Within HSE06, NaLiPbGeCl6 (space group R3) is found to have a V/N of 28.7 Å3/atom. tetragonal Sn3Te (space group P4/mmm) was studied in SevenNet-0 (machine-learned potential), where its V/N equals 31.3 Å3/atom. LaYTa2O8 (space group P2/c) (2 + 2 superlattice) was studied in HSE06, where its V/N equals 13.0 Å3/atom. cubic cadmium metasilicate (space group Pm-3m) was studied in r2SCAN, where its V/N equals 9.2 Å3/atom. When CdSiO3 (P21/c) is measured, the volume is 12.62 Å³/atom (293 K, diffraction). Within SevenNet-l3i5 (machine-learned potential), monoclinic Ge2HfO6Zr (space group Pm) (1/1 superlattice) is found to have a V/N of 14.8 Å3/atom. Within r2SCAN, tetragonal cobalt distannide (space group I4/mcm) is found to have a V/N of 18.0 Å3/atom. In experiments on CoSn2 (I4/mcm), the volume is 18.42 Å³/atom (diffraction). wurtzite GaAs (space group P63mc) was studied in PBEsol, where its V/N equals 22.7 Å3/atom. When GaAs (F-43m) is measured, the volume is 22.59 Å³/atom (diffraction). Within AM05, AlGaS2Te (space group Imm2) (1 + 1 superlattice) is found to have a V/N of 25.5 Å3/atom.